DFT (r2SCAN) run on InS in Pnnm finished: magnetic moment = 0.00 μB per atom
r2SCAN+rVV10 run on Ba2MgP2 in Cmc2_1 finished: volume = 30.2 Å³ per atom
r2SCAN+rVV10 run on BaCaMgP2 in Cmc21 finished: density = 3.34 g/cm³, energy above competing phases = -33 meV/atom, cohesive energy = 3.95 eV/atom
QSGW run on CsSnSbTe3 in P21/m finished: least direct gap by QSGW = 1.52 eV
optB86b-vdW run on GaSI in Pnnm finished: volume = 31.1 Å³ per atom
r2SCAN+U run on orthorhombic YbMnO3 (remark: the magnetic order is undecided) finished: largest atomic moment = 3.30 μB, magnetisation = 0.64 T, size of the spin polarisation at Fermi level = 100 %, lead of parallel spins over the best other order = -10 meV per magnetic atom; vs measured: YbMnO3 (hexagonal manganite, P63cm): ordered moment 3.41 μB (single crystal, for Mn, 13 K, single-crystal neutron diffraction)
DFT (r2SCAN) run on MnGaB in Cmmm finished: bulk modulus = 123 GPa
r2SCAN+DMFT at 600 K with a fixed double counting, paramagnetic run on Mn4Fe2Ga3 in P-3m1 finished: paramagnet's gap by DMFT = 0.0 eV, largest instantaneous local moment along one axis by DMFT = 3.24 μB, paramagnet's largest lasting local moment along one axis by DMFT = 2.90 μB
r2SCAN+rVV10 run on SrCaSn in Pnma finished: volume = 34.5 Å³ per atom; vs measured: volume 35.12 Å³/atom (diffraction)
DFT (r2SCAN) run on Ti3SnC in Cmcm finished: density = 5.91 g/cm³, energy above competing phases = -28 meV/atom, cohesive energy = 5.69 eV/atom, states at Fermi level = 0.54 per eV per atom
hybrid DFT (HSE06) run on AlPSe2S2 in P222 finished: calculated least direct gap = 3.13 eV, density = 2.28 g/cm³, energy above competing phases = 11 meV/atom
G0W0 from r2SCAN (with r2SCAN's spin-orbit coupling added) run on Pb3Ti2O7 in I4/mmm finished: calculated least direct gap by G0W0 with spin-orbit coupling = 3.04 eV, calculated excess of the least direct gap over the band gap by G0W0 with spin-orbit coupling = 0.21 eV